Computed values

| Compound | Space group | System | Method | Result | experimental value |
|---|---|---|---|---|---|
| Au2Mn | I4/mmm | - | DFT (r2SCAN) | formation energy of the most stable exchange antisite pair 1.16 eV | - |
| NbS3-I | - | - | DFT (r2SCAN) | calculated bandgap 0.6 eV | band gap = 1.0 eV (photoconduction edge) |
| Bi16Al31NiSb16 | C2 | - | r2SCAN+rVV10 | calculated density 5.30 g/cm3; E_hull (compound itself excluded from the hull) 66 meV per atom; cohesive energy of the solid 3.30 eV/atom; N(EF) 0.00 per eV per atom | - |
| double perovskite CaSr2TeO6 | - | (011) face | DFT (r2SCAN) | surface formation energy 1.2 J/m2 | - |
| AlCa3N | Pm-3m | - | DFT (r2SCAN) | rigidity modulus 39 GPa; tensile modulus 95 GPa | - |
| FeMn2Ge3 | P3 | - | DFT (r2SCAN) | maximum local moment m_max 3.13 μ_B; Js 0.00 T; magnitude of the spin polarization at the Fermi level 0.00 %; E(lowest non-FM order) − E(FM) -6 meV per magnetic atom | - |
| La4AsTe3 | Cmmm | - | DFT (r2SCAN) | ΔEf -1.9 eV/atom | - |
| CaLiBr3 | P21/m | neutral vacancy on the Ca sublattice | r2SCAN+rVV10 | change in net spin moment caused by a single vacancy 0.00 μ_B | - |
| 3R-InCuO2 | - | (01-12) face | DFT (r2SCAN) | VBM depth below vacuum 4.9 eV | - |
| VAgF6 | C2/m | - | hybrid DFT (HSE06) | V/N 18 Å³/atom | - |
| Zn2GeS4 | I-4 | (110) face | DFT (r2SCAN) | surface formation energy 0.7 J/m2 | - |
| Cs6OBr4 | R-3c | - | DFT (r2SCAN) | V/N 44 Å³/atom | - |
| Nb3Hf | Immm | - | DFT (r2SCAN) | magnetic moment 0.0 μB per atom | - |
| CdMgSi2P4 | I-4 | substitutional Cu on the Cd site | the study of a defect in DD-RSH-CAM (with r2SCAN's lattice and size correction) | EA − E_VBM of the defect (DD-RSH-CAM) 1.10 eV; DD-RSH-CAM energy separation between the deepest defect level and the nearer of the VBM and CBM 1.10 eV | - |
| orthorhombic NbSrO3 | - | - | DFT (r2SCAN) | calculated density 5.80 g/cm3; E_hull (compound itself excluded from the hull) -1 meV per atom; cohesive energy of the solid 6.45 eV/atom; N(EF) 0.26 per eV per atom | - |
| NiAs-type PdTe | - | - | DFT (r2SCAN) | calculated density 8.94 g/cm3; E_hull (compound itself excluded from the hull) 23 meV per atom; cohesive energy of the solid 3.53 eV/atom; N(EF) 0.53 per eV per atom | density = 9.18 g/cm³ (kotulskite, nickeline type), cohesive energy = 626 kJ/mol (heats of formation) |
| rocksalt ZrC | Fm-3m | - | r2SCAN+rVV10 | calculated density 6.59 g/cm3; E_hull (compound itself excluded from the hull) -70 meV per atom; cohesive energy of the solid 7.88 eV/atom; N(EF) 0.13 per eV per atom | density = 6.44 g/cm³, cohesive energy = 7.875 eV per atom (NaCl type) |
| D03 Fe3Ge | - | - | DFT (r2SCAN) | V/N 12 Å³/atom | Fe3Ge (P63/mmc): volume = 12.21 Å³/atom (diffraction) |
| Zr5Si3N | P63/mcm | (10-11) face | DFT (r2SCAN) | workfunction 3.2 eV | - |
| TaScGe | P4/nmm | (001) face | RPBE | ΔE_O (RPBE) -1.533 eV | - |
| ZnSr4Si3 | Amm2 | - | DFT (r2SCAN) | ΔEf -0.5 eV/atom | - |
| BiTeI | P3m1 | (10-13) face | r2SCAN+rVV10 | surface formation energy 0.3 J/m2 | - |
| AlOs3U2 | R-3m | - | DFT (r2SCAN) | ΔEf -0.3 eV/atom | - |
| W19La2O57 | P-1 | neutral vacancy on the O sublattice, O-rich | DFT (r2SCAN) | defect formation energy 3.7 eV | - |